First-principles data

| Crystal | Space group | Functional | Result | experiment |
|---|---|---|---|---|
| hexagonal Nb3CaO6 | P6322, hexagonal | GGA-PBEsol | density 5.29 g cm⁻³; DOS at E_F 0.23 per eV per atom | - |
| monoclinic Fe2Mn3F12 | P2, monoclinic | r2SCAN+U | largest site-resolved magnetic moment 4.22 μ_B; spontaneous magnetization 0.27 T; energy gain of the FM state over the most stable alternative spin configuration -95 meV per magnetic atom | - |
| triclinic Ga2BeMgTe5 | P1, triclinic | HSE | computed bandgap energy 2.2 eV | - |
| monoclinic YRb3O3 | C2/m, monoclinic | r2SCAN+rVV10 | density 4.01 g cm⁻³; energy above the convex hull of competing phases 83 meV atom⁻¹; cohesive energy 4.32 eV atom⁻¹ | - |
| layered perovskite TiSr2O4 | - | r2SCANh | computed E_g^dir 3.46 eV; computed fundamental gap including spin–orbit effects 3.29 eV; density 5.05 g cm⁻³; energy above the convex hull of competing phases -11 meV atom⁻¹ | band gap 3.33 eV (Ruddlesden-Popper n=1 layered perovskite, tetragonal, powder, UV-Vis diffuse reflectance), density 4.7 g/cm³ |
| monoclinic Na2GeS3 | Cc, monoclinic | r2SCAN+rVV10 | ΔE_f -1.0 eV atom⁻¹ | - |
| rock-salt ZrN | - | r2SCAN, from the elastic constants | compressional wave speed in the polycrystal 8.08 km s⁻¹; S-wave velocity V_S of the polycrystalline aggregate 4.65 km s⁻¹; Debye temperature θ_D calculated from elastic constants 666 K | Debye temperature 515 K (B1, calorimetric, computed per mole of metal atoms, not per mole of all atoms, low-temperature specific heat) |
| tetragonal FeThGe | I41md, tetragonal | r²SCAN | V/N 21 Å^3/atom | - |
| tetragonal AlZnNaN2 | P42/m, tetragonal | r2SCANh | V/N 14 Å^3/atom | - |
| tetragonal VAg3S4 | P42/n, tetragonal | HSE | computed E_g^dir 1.35 eV | - |
| tetragonal Ag2KSbS4 | I-42m, tetragonal | HSE | computed bandgap energy 1.4 eV | - |
| triclinic Sn3TiCa4O12 | P-1, triclinic | HSE | V/N 12 Å^3/atom | - |